{"formula": "strontium chloride(010) slab", "sg": "Pnnm", "case": "13.3 Å film", "xc": "PET-OMAD-S (machine-learned potential)", "surface energy per unit area [J/m^2]": 0.25}
{"formula": "half-Heusler ZrPtSn(110) slab", "case": "13.6 Å film", "xc": "PBE", "work function [eV]": 4.10}
{"formula": "Al5GaSb6", "sg": "Cm", "xc": "HSE06@PBE", "calculated electronic band gap [eV]": 1.57}
{"formula": "3R-tungsten disulfide", "xc": "PW91", "calculated electronic band gap [eV]": 0.89, "expt.": "optical gap 2.07 eV (3R)"}
{"formula": "tetragonal WSi2", "sg": "I4/mmm", "case": "(001) surface, 11.7 Å film", "xc": "PBEsol", "mean nearest-neighbour distance [angstrom]": 2.561, "film thickness (nucleus to nucleus) [angstrom]": 10.29, "shortest interatomic distance d_min [angstrom]": 2.532}
{"formula": "FeB-type HfSi", "sg": "Pnma", "case": "(100) surface, 10.2 Å film", "xc": "r2SCAN", "D(E) averaged from about 0.2 eV below to about 0.2 eV above EF [states/eV per atom]": 0.481}
{"formula": "HfWO4", "sg": "Pmn21", "case": "(100) surface, 6.1 Å film", "xc": "PBE", "mean nearest-neighbour distance [angstrom]": 1.929, "film thickness (nucleus to nucleus) [angstrom]": 5.033, "shortest interatomic distance d_min [angstrom]": 1.868}
{"formula": "Ni₃Sn₄ intermetallic", "sg": "C2/m", "xc": "PW91", "remark": "doubtful: it includes the strain energy of another functional's geometry", "formation energy per atom [eV per atom]": -0.22, "expt.": "formation enthalpy -168 kJ/mol, or -0.249 eV per atom"}
{"formula": "MgZnO2", "sg": "P3m1", "xc": "MACE-MPA-0+D3(BJ) (machine-learned potential)", "formation energy per atom [eV per atom]": -2.21}
{"formula": "rock-salt CsF", "sg": "Fm-3m", "case": "(110) surface, 12.6 Å film", "xc": "PBEsol", "valence band maximum below the vacuum level [eV]": 5.22}
{"formula": "sodium iron zinc arsenide Na₂FeZnAs₂", "sg": "P-4m2", "case": "neutral Fe monovacancy, 24-atom cell", "xc": "PBEsol", "remark": "not the ground state", "average nearest-neighbor outward relaxation at the defect site [angstrom]": -0.005, "maximum host-atom displacement [angstrom]": 0.089}
{"formula": "Ta₃Ge₂Si₄", "sg": "C222", "xc": "LDA", "remark": "doubtful", "D(E) averaged from about 0.2 eV below to about 0.2 eV above EF [states/eV per atom]": 0.354}
{"formula": "calcium indium nitride Ca₄In₂N", "sg": "I4₁/amd", "case": "Se at the N position, 1 in 4", "xc": "r2SCAN", "substitutional energy [eV]": -0.62}
{"formula": "PaIr₃ intermetallic", "sg": "P4/mmm", "case": "Ni at the Ir position (site 2 of 2), under +2.4% of biaxial strain in the (001) plane, 1 in 24", "xc": "PBEsol", "D(E) averaged from about 0.4 eV below to about 0.4 eV above EF [states/eV per atom]": 0.582}
{"formula": "cobalt nickel hydride CoNiH₂", "sg": "P4/mmm", "xc": "LDA (VWN)", "D(E) averaged from about 0.4 eV below to about 0.4 eV above EF [states/eV per atom]": 0.790, "near-EF spin polarization [%]": -50.33, "maximum local spin moment [μB]": 0.925}
{"formula": "sodium bismuth oxide Na₃BiO₄", "sg": "I-42m", "case": "(100) surface plane, 13.1 Å film", "xc": "r2SCAN", "surface energy per unit area [J/m^2]": 0.79}
{"formula": "ZrPtSe₃Te", "sg": "P3m1", "xc": "rev-vdW-DF2", "D(E) averaged from about 0.4 eV below to about 0.4 eV above EF [states/eV per atom]": 0.247}
{"formula": "manganese sulfide", "sg": "R-3m", "case": "neutral Mn monovacancy, 28-atom cell, S-rich", "xc": "PET-OMat-S (machine-learned potential)", "energy of formation [eV]": -1.06}
{"formula": "WReMoS3Se3", "case": "sheet", "xc": "PBEsol", "mixing enthalpy ΔH_mix with respect to WMo₂S₃Se₃ and WRe₂S₃Se₃ in the same 2D structure [meV/atom]": 23.44}
{"formula": "beta-tin silicon", "sg": "I4₁/amd", "case": "substitutional As atom, 1 in 32", "xc": "SevenNet-l3i5 (machine-learned potential)", "substitutional energy [eV]": 0.24}
{"formula": "iron", "sg": "Fm-3m", "xc": "PBEsol", "remark": "doubtful", "atomic volume [Å3/atom]": 10.0, "expt.": "volume 11.58 Å³/atom (diffraction)"}
{"formula": "indium monosulfide", "case": "sheet", "xc": "PW91", "valence band maximum below the vacuum level [eV]": 6.46}
{"formula": "Sn3Ge4Si3", "sg": "Cm", "case": "neutral Si vacancy (next to 1 Ge and 3 Si), 30-atom cell, from the pure elements", "xc": "r2SCAN", "remark": "doubtful", "energy of formation [eV]": 1.22}
{"formula": "In2GaAl2P5", "sg": "R3m", "case": "(11-20) surface, 6.0 Å film", "xc": "r2SCAN", "surface energy per unit area [J/m^2]": 0.88}
{"formula": "TiTaC", "sg": "Imma", "case": "(110) surface, 6.5 Å film", "xc": "r2SCAN", "calculated electronic band gap [eV]": 0.00}
{"formula": "zirconium tantalum carbide Zr₃TaC₄", "sg": "R-3m", "case": "neutral Zr-on-Ta antisite defect, 32-atom cell", "xc": "SCAN", "D(E) averaged from about 0.4 eV below to about 0.4 eV above EF [states/eV per atom]": 0.184}
{"formula": "Hf₄CN₂", "sg": "I4/mmm", "xc": "WC", "D(E) averaged from about 0.2 eV below to about 0.2 eV above EF [states/eV per atom]": 0.450}
{"formula": "lanthanum tungsten oxide La₂WO₆", "sg": "R-3", "case": "(11-20) surface plane, 6.4 Å film", "xc": "PBE", "valence band maximum below the vacuum level [eV]": 5.77}
{"formula": "2H-MoTe2", "sg": "P63/mmc", "case": "sheet, 1 layer", "xc": "rev-vdW-DF2", "CBM depth below vacuum [eV]": 3.96, "expt.": "MoTe2 (P63/mmc): electron affinity 4.14 eV (film, 5.6 nm, UPS valence edge combined with the Tauc gap)"}
{"formula": "zinc-blende SnGe(110) slab", "case": "6.6 Å film, hydrogen-capped", "xc": "LDA", "calculated smallest valence-to-conduction band gap at the same k-point [eV]": 0.943}
{"formula": "CaCu₅ intermetallic", "sg": "P6/mmm", "case": "neutral interstitial Cu, 36-atom cell, Cu-rich", "xc": "r2SCAN", "remark": "doubtful: it includes the strain energy of another functional's geometry", "energy of formation [eV]": 1.09}
{"formula": "Ge₂SiN₄", "sg": "Pm", "case": "neutral N monovacancy (site 8 of 8), 42-atom cell", "xc": "PBE", "average nearest-neighbor outward relaxation at the defect site [angstrom]": -0.060, "maximum host-atom displacement [angstrom]": 0.329}